DFT results

1. SiGeO4 (I41md, No. 109): DFT (PBEsol) calculated band gap 3.0 eV
2. B4N3P (P-6m2, No. 187): PBE+D3(BJ) G_VRH 59.84 GPa, Young's modulus (Voigt–Reuss–Hill average) 150.8 GPa, elastic stiffness constant C11 615.0 GPa, elastic stiffness constant C12 208.0 GPa, elastic stiffness constant C13 -3.19 GPa
3. CoFeB2 (I-4m2, No. 119): DFT (PBEsol) V/N 8 Å³/atom
4. CuCo5 (P-62m, No. 189), under uniaxial strain of +1.2% in the [1-100] direction: DFT-LDA electronic density of states near the Fermi level (within about 0.2 eV) 0.824 states/eV per atom, degree of spin polarisation around E_F -59.53 %, largest on-site spin moment 1.542 μ_B
5. InSc6N7 (Immm, No. 71), under uniaxial strain of -4.5% in the [010] direction: DFT (PBE) longest In bond length in the first coordination shell 2.387 Å, mean lateral strain ε_lat 1.226 %
6. InYN2 (Pm, No. 6): PET-OMat-S (machine-learned potential) E_form -0.8 eV per atom
7. Nb4S7Se (Cm, No. 8): DFT (PBE) (remark: doubtful: it includes the strain energy of another functional's geometry) E_form -1.0 eV per atom
8. PtZrSe4 (P2/m, No. 10), P = 1.5 GPa: rev-vdW-DF2 V/N 22 Å³/atom
9. Mo5TaN6 (C2/m, No. 12): MACE-MPA-0 (machine-learned potential) (remark: without LO-TO splitting) top zone-centre optical mode 614 cm-1
10. TaHfAl4C5 (R3m, No. 160): revTPSS (remark: doubtful: it includes the strain energy of another functional's geometry) E_form -0.4 eV per atom
11. MnCoPtNi (Imma), -3% biaxial strain in the (001) plane: WC electronic density of states near the Fermi level (within about 0.2 eV) 1.183 states/eV per atom, degree of spin polarisation around E_F 26.74 %, largest on-site spin moment 2.767 μ_B
12. ZrSiO4 (P4/mmm, No. 123): DFT (PBE) V/N 10 Å³/atom [lab value: ZrSiO4 (I41/amd): volume = 10.99 Å³/atom (diffraction)]
13. InGaPAs (P3m1), +1.5% uniaxial strain along [0001]: DFT (PBEsol) lowest optical phonon frequency at Γ (imaginary shown as negative) 53.68 cm-1
14. In4SbP3 (P-43m, No. 215): DFT-LDA V/N 27 Å³/atom
15. Zn3SeTe2 (Imm2, No. 44): PET-MAD-S 1.6 (machine-learned potential) E_form -0.7 eV per atom
16. NaCO2 (P21/c, No. 14), under uniaxial strain of -1% in the [010] direction: WC calculated smallest valence-to-conduction band gap at the same k-point 3.409 eV